Calculated properties

1. ordered Ga₀.₅Al₀.₅N [P3m1]: CHGNet 0.3.0 (machine-learned potential) average volume per atom 11.2 Å³/atom
2. Zr₃Si₃N₈ [R3̄m]: PET-OMat-S (machine-learned potential) average volume per atom 11.2 Å³/atom
3. wurtzite magnesium telluride: DFT-PBE (remark: doubtful) average volume per atom 34.5 Å³/atom; vs experiment: volume 32.42 Å³/atom (diffraction)
4. ordered Sn₀.₂₅Ge₀.₅Si₀.₂₅O₂ [Pmmm]: DFT-r2SCAN average volume per atom 9.6 Å³/atom
5. NaSb₃O₉ [P6/mmm], biaxial ε∥ = -2%, (0001) plane: PET-OMat-S (machine-learned potential) average volume per atom 14.3 Å³/atom
6. GeSnSSe [R3m], +2% biaxial strain in the (0001) plane: PET-OMat-S (machine-learned potential) average volume per atom 25.0 Å³/atom
7. thorianite (thoria), biaxial ε∥ = -2%, (001) plane: PBEsol+D3(BJ)-ATM average volume per atom 13.7 Å³/atom; vs experiment: unstrained ThO2 (Fm-3m): volume 14.57 Å³/atom (diffraction)
8. Bi₂Mg₂Ca [P3̄m1]: TPSS average volume per atom 30.4 Å³/atom; vs experiment: volume 29.57 Å³/atom (173 K, diffraction)
9. ordered NiGe₀.₅Si₀.₅ [P2₁], biaxial ε∥ = +2%, (001) plane: DFT-PBEsol average volume per atom 12.1 Å³/atom
10. Zn₃Ag [P6̄m2], biaxial ε∥ = +2.4%, (0001) plane: PBE+D4 average volume per atom 15.5 Å³/atom
11. CrDySb₃ [Pbcm]: DFT-PBE average volume per atom 23.9 Å³/atom
12. 2H-silicon carbide [P6₃mc]: DFT-PBE average volume per atom 10.5 Å³/atom; vs experiment: volume 10.34 Å³/atom (diffraction)